G₀W₀@r2SCAN, plus r2SCAN's shift by spin-orbit coupling run on β-GeS2 (space group P21/c), on the r2SCAN+rVV10 structure finished: theoretical band gap = 4.1 eV [experimental value: GeS2 (phase not stated): band gap = 3.4 eV]
HSE06, corrected for spin-orbit coupling run on Na3Sn2ClF6 (space group R-3c) finished: theoretical band gap = 4.3 eV [experimental value: optical gap = 3.88 eV (UV-vis-NIR diffuse reflectance edge)]
G₀W₀@r2SCAN run on red bronze KMo3O9, geometry optimized with r2SCAN finished: theoretical band gap = 1.4 eV
r2SCAN0 run on Ba3ThSe7 (space group Imm2) finished: theoretical band gap = 2.8 eV
HSE06, corrected for spin-orbit coupling run on PbBi2S4 (space group Pnma) (remark: it relaxed far from the starting structure) finished: theoretical band gap = 1.0 eV
DD-r2SCANH run on rock-salt LiCl (space group Fm-3m), on the r2SCAN structure finished: theoretical band gap = 9.8 eV [experimental value: band gap = 9.4 eV]
r2SCAN0 run on FeSb2O4 (space group P42/mbc) finished: theoretical band gap = 2.9 eV
MS2 run on Rb(H2SeO3)(HSeO3) (space group P2_12_12_1) finished: theoretical band gap = 4.5 eV [experimental value: optical gap = 4.84 eV (single crystal, 293 K, optical absorption edge)]
GGA-PBE run on bismuth selenide iodide (space group Pnma) (remark: it relaxed far from the starting structure) finished: theoretical band gap = 1.6 eV [experimental value: optical gap = 1.28 eV (optical absorption)]
r2SCANh run on Zn2GeO4 (space group R-3) finished: theoretical band gap = 3.7 eV [experimental value: band gap = 4.9 eV (300 K)]
r2SCAN's gap plus its shift to 300 K, by r2SCAN's harmonic phonons, and in part a learned potential's expansion of a structure that it relaxed and DFT didn't run on rock-salt baria (space group Fm-3m), geometry optimized with r2SCAN finished: theoretical band gap = 2.1 eV [experimental value: band gap = 4.2 eV (single crystal)]
HSE06+D3 run on PbFCl-type barium chlorofluoride finished: theoretical band gap = 6.8 eV
HSE06 with spin-orbit coupling run on Pb2Nb2O3(SeO3)4 (space group C2/c), geometry optimized with r2SCAN finished: theoretical band gap = 3.8 eV [experimental value: Pb2Nb2O3(SeO3)4 (monoclinic): band gap = 3.15 eV]
HSE06 with spin-orbit coupling run on lithium gallium diselenide (space group Pna2_1), geometry optimized with r2SCAN finished: theoretical band gap = 3.1 eV [experimental value: band gap = 3.57 eV]
revPBE+D3 run on layered perovskite neodymium dititanate (remark: 4f levels left out) finished: theoretical band gap = 3.0 eV
B3LYP run on wurtzite-stannite copper cadmium germanium sulfide (space group Pmn2_1) finished: theoretical band gap = 1.8 eV [experimental value: band gap = 2.05 eV (orthorhombic)]